TaON (tantalum oxide nitride) (space group No. 29) | HSE06 hybrid DFT | theoretical minimum vertical gap between the valence and conduction bands: 2.93 eV | mass density: 11.31 g/cm³ [measured: TaON (C2/m): smallest direct gap 2.59 eV (powder, optical)]
NaLa2TaO6 (space group No. 146) | r2SCANh | theoretical minimum vertical gap between the valence and conduction bands: 5.67 eV | mass density: 6.86 g/cm³
CsMo2Cl7 (space group No. 11) | r2SCAN meta-GGA | theoretical minimum vertical gap between the valence and conduction bands: 2.08 eV
NiFeF5 (space group No. 12) | r2SCAN meta-GGA | theoretical minimum vertical gap between the valence and conduction bands: 1.72 eV